First-principles data

Calculations on PtPdSi2 [Fm-3m] with r²SCAN yield a DOS within ~0.2 eV of E_F of 0.286 states/eV per atom and a Fermi velocity averaged over the Fermi surface of 9.923 10⁵ m/s.
Calculations on LuPt2Ni [P4/mmm] with DFT-LDA (remark: doubtful: it includes the strain energy of another functional's geometry) yield a formation energy of -0.86 eV atom⁻¹.
With PET-OMat-S (machine-learned potential), we obtain for NaLiVF6 [P312] a volume per atom of 11.9 Å3/atom.
Calculations on Hf4Pt3Pd [Pm] with rMS-RPBEl yield a DOS within ~0.2 eV of E_F of 0.495 states/eV per atom.
With rev-vdW-DF2, we obtain for AgNCO [P21/m] (under 4.5 GPa) (remark: doubtful) a direction-averaged hole mass m_h (harmonic mean) of 1.154 m0.
With PET-MAD-S 1.6 (machine-learned potential), we obtain for Rb2KNF6 [Fm-3m] a longitudinal wave velocity of the polycrystalline aggregate of 4.392 km s⁻¹, an aggregate shear-wave velocity V_S of 2.318 km s⁻¹ and an elastic Debye temperature θ_D of 307.2 K.
Calculations on Ca2LaNbO6 [C2/m] with SCAN yield a calculated band gap of 3.59 eV.
With GGA-PBEsol, we obtain for Ga6As3P2Sb [Cm] an absorption edge at α = 10 μm⁻¹ of 1.396 eV, a 589 nm reflectivity of 44.23 %, an index of refraction n for 589 nm light of 4.447, a 589 nm extinction coefficient of 1.492, an index of refraction n for 193 nm light of 1.027 and a 193 nm extinction coefficient of 2.491.
Calculations on Ti3Ru2Ga3 [P-62m] with MACE-MPA-0 (machine-learned potential) yield a shear modulus (VRH average) of 49.99 GPa, a Young's modulus (Voigt–Reuss–Hill average) of 132.7 GPa, a C11 of 195.0 GPa, a C12 of 122.3 GPa, a C13 of 76.86 GPa and a C33 of 214.5 GPa.
With PET-OMat-S (machine-learned potential), we obtain for Hf2PtGe [P21/m] (+1% (001) biaxial strain) a ΔE vs. the undeformed cell of 1.228 meV per atom and an average in-plane stress (σ_xx + σ_yy)/2 (tensile > 0) of 1.447 GPa.
With GGA-PBEsol, we obtain for AsTaO4 [P-4m2] a volume per atom of 10.8 Å3/atom.
Calculations on ZrSn2Te6 [P-3m1] with rev-vdW-DF2 yield a volume per atom of 31.3 Å3/atom.
Calculations on Ag3InP2O8 [C2/m] (+1.5% (001) biaxial strain) with MACE-MPA-0 (machine-learned potential) yield a volume per atom of 13.6 Å3/atom.
Calculations on RbErS2 [R-3m] (-1% uniaxial strain along [1-100]) with SevenNet-0 (machine-learned potential) yield a volume per atom of 27.1 Å3/atom. As measured, unstrained RbErS2 (R-3m) has a volume of 26.67 Å³/atom (293 K, diffraction).
With rVV10, we obtain for C40H24S2 [P-1] (at 3 GPa) a CBM effective mass of 0.48 m0.
With optPBE-vdW, we obtain for rocksalt baria a calculated lowest direct bandgap of 2.162 eV. Experimentally, it has a smallest direct gap of 3.98 eV (NaCl type, single crystal, 2 K, direct gap at X point).
With GGA-PBEsol, we obtain for FeCu9Zn2 [P4/mmm] a volume per atom of 11.8 Å3/atom.
Calculations on RbAu3S2 [C2/m] with r²SCAN yield a formation energy of -0.40 eV atom⁻¹.
With MACE-MPA-0+D3(BJ) (machine-learned potential), we obtain for Pb2HfO4 [I4/mmm] (at 15 GPa) a volume per atom of 14.3 Å3/atom.
With HSE, we obtain for NaAgBaMnV2O8 [P3m1] a calculated band gap of 3.23 eV.
Calculations on tetragonal SrSnO3 [I4/mcm] (+3% biaxial strain in the (001) plane) with r2SCAN+D3(BJ) (remark: doubtful) yield a direction-averaged hole mass m_h (harmonic mean) of 1.647 m0.
With r²SCAN, we obtain for Hf12Te3S [P1] (+3.6% biaxial strain in the (001) plane, other dimensions held) (remark: doubtful) a ΔE vs. the undeformed cell of 44.55 meV per atom.
With optB86b-vdW, we obtain for Co3CuAl4 [P3m1] a magnetic moment per atom of 0.41 μB per atom.
Calculations on InSH [Pm] (+1% uniaxial strain along [001]) with r2SCAN+D3(BJ) yield a volume per atom of 22.3 Å3/atom.